Simulation summary

With TPSS, we obtain for ordered Cd0.5Hg0.5Te in P3m1, No. 156 (biaxially strained by +2% in the (0001) plane) an energy relative to the unstrained cell of 5.677 meV/atom and a mean in-plane stress, positive in tension of 1.228 GPa. With PET-OMAD-S (machine-learned potential), we obtain for RhSi in P21/c (-1% biaxial strain in the (100) plane) an energy relative to the unstrained cell of 3.223 meV/atom and a mean in-plane stress, positive in tension of -3.984 GPa. Calculations on SrTiO3 in Amm2 with DFT (PBEsol) (remark: doubtful: it includes the strain energy of another functional's geometry) yield a formation energy of -3.23 eV/atom. In experiments on SrTiO3 (perovskite, Pm-3m), the formation enthalpy is -1653 kJ/mol, or -3.427 eV/atom (galvanic cell measurements). Calculations on cubic PbTiO3 in Pm-3m with DFT (PBEsol) yield a lowest optical phonon at the zone centre (negative if imaginary) of -150.1 cm⁻¹. Calculations on In3P2As in Cm, No. 8 (Cm atomic arrangement with 39% mixed pairs) with DFT (PBEsol) yield a volume of 26.2 Å³/atom. Calculations on alpha-SnO in P4/nmm, No. 129 ((001) biaxial strain, ε∥ = +2.4%, ε⊥ = 0) with optB88-vdW (remark: doubtful: the pseudopotential, basis or grid may have caused an error; without LO-TO splitting) yield a highest zone-center phonon of 396 cm-1. With MACE-MPA-0 (machine-learned potential), we obtain for strontium aluminum niobium oxide (Sr3AlNbO7) in I4mm, No. 107 (biaxially strained by -0.5% in the (001) plane) an energy relative to the unstrained cell of 0.377 meV/atom and a mean in-plane stress, positive in tension of -0.864 GPa. With AM05, we obtain for ordered Hf0.125Ti0.875Si0.875Ge0.125 in Pm, No. 6 ((001) biaxial strain, ε∥ = +4.5%, ε⊥ = 0) a density of states within about 0.4 eV of the Fermi level of 0.490 states/eV per atom. With DFT (PBEsol), we obtain for Al2NP in P-4m2, No. 115 (fixed Ga2NP cell) (remark: doubtful) a density of states within about 0.2 eV of the Fermi level of 0.094 states/eV per atom. Calculations on ordered CuIn0.75Al0.25O2 in C2/m, No. 12 ((001) biaxial strain, ε∥ = +1.5%, ε⊥ = 0) with DFT (PBEsol) yield a calculated band gap of 0.37 eV. With SCAN, we obtain for an atomically thin sheet of molybdenum sulfide (MoS2) a calculated smallest direct gap of 1.789 eV. With PBE+D3(BJ), we obtain for TiSnS2Se2 in C2/m, No. 12 (+3% strain along the [010] axis, no transverse cell relaxation) a density of states within about 0.2 eV of the Fermi level of 0.265 states/eV per atom, an energy relative to the unstrained cell of 6.317 meV/atom and a uniaxial stress, positive in tension of 3.150 GPa. Calculations on Sn2Si2CGe3 in R3m, No. 160 (pressure: 2 GPa) with r2SCAN meta-GGA yield a volume of 21.5 Å³/atom. Calculations on SnSi5C6 in P3m1, No. 156 with r2SCAN+SOC yield an electron effective mass of 0.47 m_e. Calculations on an atomically thin sheet of ordered PbS0.5Se0.5 (in-plane uniaxial ε = +2%, ⊥ shortest lattice translation, other dimensions kept constant) with DFT-LDA (remark: doubtful: it includes the strain energy of another functional's geometry) yield an energy relative to the unstrained cell of 14.24 meV/atom. Calculations on lead copper hafnium oxide (PbCuHfO4) in I4mm, No. 107 with MACE-MPA-0 (machine-learned potential) yield a volume of 13.8 Å³/atom. With GFN1-xTB (tight binding), we obtain for niobium titanium molybdenum sulfide (NbTi2MoS8) in P-6m2, No. 187 (remark: without LO-TO splitting) a highest zone-center phonon of 399 cm-1. Calculations on Hf4NiP in P4/mcc with DFT (PBE) yield a lattice constant a of 6.414 Å and a lattice constant c of 5.226 Å. Calculations on ordered Ga0.25Al0.75N in P-43m, No. 215 ((001) biaxial strain, ε∥ = -3%, ε⊥ = 0) with HSE06@PBE yield a calculated band gap of 4.65 eV. In experiments on Ga0.25Al0.75N (alloy, wurtzite, P63mc), the band gap is 5.25 eV (film, 300 K, deep-UV photoluminescence). With PET-OMat-S (machine-learned potential), we obtain for yttrium cobalt silver boride (YCoAgB2) in I-4m2, No. 119 a formation energy of -0.08 eV/atom. Calculations on ordered HgSe0.5Te0.5 in R3m, No. 160 with PET-MAD-S 1.6+D3(BJ) (machine-learned potential) (remark: without LO-TO splitting) yield a highest zone-center phonon of 163 cm-1. Calculations on an atomically thin sheet of tin vanadium oxide (Sn3V2O8) (both in-plane lattice constants changed by +2.4%) with r2SCAN+rVV10 yield an electron affinity of 3.55 eV. Calculations on a sheet of GeSSe (on the lattice of SnSSe) with TPSS yield an ionization potential of 6.30 eV. Calculations on Ge7C in P-43m, No. 215 with DFT (PBEsol) yield a volume of 19.8 Å³/atom.